Computed values

Calculations on FeB-type zirconium monogermanide (210) with DFT-r2SCAN (remark: on (210), next to Zr) yield a kinetic barrier to dissociation of surface-bound H₂ with the r2SCAN meta-GGA of 0.67 eV, a r2SCAN E_act for surface dissociation of H₂ (gas-phase initial state) of 0.333 eV, a r2SCAN final-state (FS) energy of H₂ split into neighbouring adsorbates of 0.20 eV and an ETS(H₂ dissociation, r²SCAN) of 0.33 eV.
Calculations on Ba₃GeO₅ [P4/ncc] with DD-r²SCANH with spin-orbit coupling yield a calculated band gap Eg of 5.96 eV.
Calculations on AlCu₂Ni₃ [P3̄m1] with r²SCAN, from the Fermi surface yield an average Drude plasma frequency of 3.75 eV.
Calculations on Ni at the Si position (NiSi) in zinc-blende carborundum with the study of a defect (r²SCAN, against HSE06's band edges) yield an energy of formation of the defect with the Fermi energy at the gap centre, in the growth limit that favours it of 4.30 eV.
Calculations on seleninyl difluoride (SeOF₂) [Pca2₁] with DD-r²SCANH with spin-orbit coupling yield a difference between the lowest direct and fundamental band gaps (E_dir − Eg) in DD-r2SCANH of 0.00 eV.
Calculations on the (312) surface of chalcopyrite CdSnAs2 [I-42d] with DFT-r2SCAN yield an E_surf of 0.66 J/m^2.
Calculations on VLa₃O₆ [Cmc2₁] with r²SCAN+U yield a calculated band gap Eg of 1.38 eV.
Calculations on the (001) surface of Mg2Zr [C2/m] (sites: 1) with RPA, on RPBE's structures yield a H adsorption energy (RPA) of -0.55 eV.
Calculations on Ti₃C₂Sb [P6₃/mmc] with DFT-r2SCAN yield a formation enthalpy of -0.85 eV atom⁻¹.
Calculations on FeMnZr [Amm2] with DFT-r2SCAN yield a maximum local magnetic moment of 3.12 μ_B, a μ0M of 0.72 T, a magnitude of the spin polarisation P at the Fermi energy of 10 % and an E(lowest non-FM order) − E(FM) of -34 meV per magnetic atom.
With the study of a defect (r²SCAN+rVV10, against HSE06's band edges), we obtain for Ge at the P position (GeP) in BiAl₂P [I4̄2d] an energy of formation of the defect with the Fermi energy at the gap centre, in the growth limit that favours it of 0.35 eV.
Calculations on RbCO₂N₄ [C2/c] with r²SCAN+rVV10 yield an incompressibility of 26 GPa.
Experimentally, WO2 (P21/c) has a formation enthalpy of -589.6 kJ/mol (298 K, Kubaschewski thermochemical tables). With DFT-r2SCAN, we obtain for rutile-type tungsten(IV) oxide a formation enthalpy of -2.01 eV atom⁻¹.
Calculations on Sc₄C₃ [I4̄3d] with a search for hops corrected in HSE06 (with a learned potential, which alone relaxed some or all structures) yield a lowest barrier to long-range interstitial Cu migration with the HSE06 hybrid functional of 0.341 eV.
Calculations on Mn₇SbO₁₂As [Imma] with r²SCAN+U (remark: the magnetic order is undecided) yield a maximum local magnetic moment of 4.22 μ_B, a μ0M of 0.23 T and an E(lowest non-FM order) − E(FM) of -42 meV per magnetic atom.
When Ti2O3 (R-3c) is measured, the bulk modulus is 208 GPa. With r²SCAN+rVV10, we obtain for corundum-type Ti2O3 [R-3c] an incompressibility of 237 GPa.
Calculations on Mg2Zn3SeS4 [I-4m2] with r²SCAN+rVV10 yield a mass density of 3.55 g/cm^3, an energy relative to the most stable decomposition products of 53 meV/atom and a cohesion energy of 3.55 eV atom⁻¹.
With DFT-r2SCAN, we obtain for Zr₈C₃N₄ (011̄2) [R3̄m] (slab: large) an adsorption energy E_ads of H at the r2SCAN level of -0.84 eV.
With DFT-r2SCAN, we obtain for interstitial He (Heᵢ) in TiHfN₂ [R3̄m] a He–host binding energy for a single guest atom of -4.27 eV, an effective volume of one added helium atom of 6.9 Å3 and a change in total magnetization of the cell upon insertion of one He atom of 0.00 μ_B.
With DFT-HSE06, we obtain for Rb4In2Te5 [P-1] a calculated band gap Eg of 2.20 eV.
Calculations on Gd₂OSe₂ [Pnma] with DFT-r2SCAN yield a maximum local magnetic moment of 6.87 μ_B, a μ0M of 0.00 T and an E(lowest non-FM order) − E(FM) of -5 meV per magnetic atom.
Calculations on Nb₂CF₂ [P3̄m1] with DFT-r2SCAN yield a volume of 12.6 A^3/atom.
Calculations on ThCr2Si2-type Co₂LaSi₂ (001) with DFT-r2SCAN yield a work function φ of 1.76 eV.
Calculations on CuBe7Sn8As16 [I-4] with r²SCANh yield a calculated band gap Eg of 0.00 eV.
Calculations on interstitial C (Cᵢ) in Ta₅Ge₃ [I4/mcm] with DFT-r2SCAN yield a C–host binding energy for a single guest atom of -1.43 eV, an effective volume of one added carbon atom of 6.7 Å3 and a change in total magnetization of the cell upon insertion of one C atom of 0.00 μ_B.
Calculations on L12 Zn₃Nb with DFT-r2SCAN yield a formation enthalpy of -0.20 eV atom⁻¹.
Calculations on a neutral Te vacancy defect (VTe) in GeAs₄Te₇ [P3̄m1] (Te-rich) with r²SCAN+D4 yield an energy of formation of 0.89 eV.
Calculations on Y2Hf2N3 [C2/m] with DFT-r2SCAN yield an elastic shear modulus of 114 GPa and a Young's modulus E of 278 GPa.
With r²SCAN+rVV10, we obtain for Ba6Sn2O [P21/c] an elastic shear modulus of 14 GPa and a Young's modulus E of 34 GPa.
With DFT-r2SCAN, we obtain for ZnW₃₁ (211) [Fm3̄m] an E_surf of 3.67 J/m^2.
Measurements on BaSnO3 (Pm-3m) find a band gap of 3.1 eV (perovskite) and a smallest direct gap of 3.57 eV (cubic perovskite, single crystal, 300 K, STEM-EELS). With QSGW with the vertex, we obtain for cubic barium metastannate [Pm3̄m] an Eg (QSGW with vertex corrections) of 3.82 eV and a smallest direct gap in vertex-corrected quasiparticle self-consistent GW of 4.21 eV.
With r²SCAN+rVV10, we obtain for BiCaRb [P4/nmm] a formation enthalpy of -0.88 eV atom⁻¹.